Simulation summary

We ran LDA on BaGa2SiSe6 (#1) and found that its heat of formation is -0.9 eV per atom. We ran PBEsol on MgCd3S2Se2 (#160) and found that its minimum optical phonon frequency ω_min at the Γ point (imaginary modes negative) is 46.23 cm-1. We ran MS2 on LiYPtSi (#216) and found that its average volume per atom is 16 Å³/atom. We ran LDA+SOC on BaRuAs (P4/nmm) (-2% biaxial strain in the (001) plane) and found that its DOS within ~0.2 eV of E_F is 0.706 states/eV per atom. When ZrNi2Ge (#194) is calculated with PBEsol, the calculated E_gap is 0.0 eV. When Zr4RuAlC2 (#187) is calculated with PET-OMat-S (machine-learned potential) (remark: without LO-TO splitting), the top zone-centre optical mode is 526 cm-1. When Ag2CdGeSe4 (#82) is calculated with r2SCAN+D3(BJ)-ATM (remark: doubtful: it includes the strain energy of another functional's geometry), the heat of formation is -0.4 eV per atom. We ran AM05 on Na4H2O2BrCl (#6) and found that its calculated E_gap is 3.7 eV. We ran LDA (VWN) on Zr4SiGe (#97) and found that its DOS within ~0.4 eV of E_F is 0.598 states/eV per atom. We ran PBEsol on Ga3AlBAs5 (#44) and found that its CBM effective mass is 0.09 m_e. When BeHg3S4 (#121) is calculated with PET-OMat-S+D3(BJ) (machine-learned potential), the average volume per atom is 22 Å³/atom. We ran r2SCAN on Co2AgAl2 (C2/m) and found that its magnetization M is 0.7 μB/atom. When Sr3Sc2Cu2O5S2 (#139) is calculated with HSE06, the calculated E_gap is 3.0 eV. When it is measured, the band gap is 3.11 eV (powder, diffuse reflectance). We ran LDA on MgCd2ZnO4 (Pm) and found that its heat of formation is -1.8 eV per atom. We ran PBEsol on ZrTaSi2O7 (C2) (remark: doubtful: a missing or small moment may come from starting with too little spin, or none) and found that its DOS within ~0.4 eV of E_F is 0.253 states/eV per atom. When BaCa (#221) is calculated with SCAN, the DOS within ~0.2 eV of E_F is 1.676 states/eV per atom and the avg. Fermi velocity v_F is 2.439 10⁵ m/s. We ran evGW0@r2SCAN on PdAg2Br6 (#162) and found that its calculated lowest direct bandgap is 1.062 eV. We ran r2SCAN on BiAlF6 (#148) (at the lattice parameters of BiGaF6) and found that its minimum optical phonon frequency ω_min at the Γ point (imaginary modes negative) is 110.4 cm-1, its mean electronic dielectric constant ε_∞ is 2.347, its static refractive index n(0) averaged over directions is 1.532 and its extraordinary minus ordinary refractive index is 0.019. When RbSc2F7 (#65) is calculated with PBEsol, the bulk elastic modulus is 81 GPa. We ran HSE12s on SrNi2Sb2 (#164) and found that its calculated E_gap is 0.0 eV. When YIr2Ga2 (#139) is calculated with PBEsol (remark: without LO-TO splitting), the top zone-centre optical mode is 276 cm-1. When Cu2B2S3Se (#5) is calculated with PBEsol, the heat of formation is -0.3 eV per atom. We ran PET-OMat-S (machine-learned potential) on MgCd3S4 (C2/m) (remark: without LO-TO splitting) and found that its top zone-centre optical mode is 265 cm-1. When Ga2AlIn4P7 (#44) is calculated with PET-OMat-S (machine-learned potential), the heat of formation is -0.3 eV per atom. When InGa2Al2As5 (#119) is calculated with HSE12s, the calculated lowest direct bandgap is 1.571 eV. We ran r2SCAN on Sr2IrCuC (#123) and found that its DOS within ~0.2 eV of E_F is 0.344 states/eV per atom, its directionally averaged bare plasma frequency is 4.245 eV, its ab-plane unscreened plasma frequency is 2.113 eV, its Drude ħω_p (c-axis component) is 6.719 eV, its direction-averaged ρλ is 19.75 10⁻¹⁶ Ω m² and its (ρλ)_ab is 68.42 10⁻¹⁶ Ω m². We ran PBEsol on wolframite-type ScTaO4 ((010) in-plane biaxial strain of +0.75%) and found that its minimum optical phonon frequency ω_min at the Γ point (imaginary modes negative) is 111.3 cm-1. We ran PBEsol on Pd2PtSn (#123) and found that its average volume per atom is 16 Å³/atom. We ran RPA@r2SCAN on TiRhAl2 (#123) and found that its heat of formation is -0.7 eV per atom. We ran r2SCAN on Ga5N2P3 (#44) and found that its lattice constant a is 3.586 angstrom, its lattice constant b is 18.20 angstrom, its c is 4.986 angstrom, its ρ is 4.793 g/cm^3 and its average nearest-neighbor distance is 2.105 angstrom. When LaFI2 (#194) is calculated with r2SCAN+D3(BJ) (remark: without LO-TO splitting), the top zone-centre optical mode is 265 cm-1. When WP2 (#71) is calculated with r2SCAN+rVV10, the DOS within ~0.2 eV of E_F is 0.426 states/eV per atom.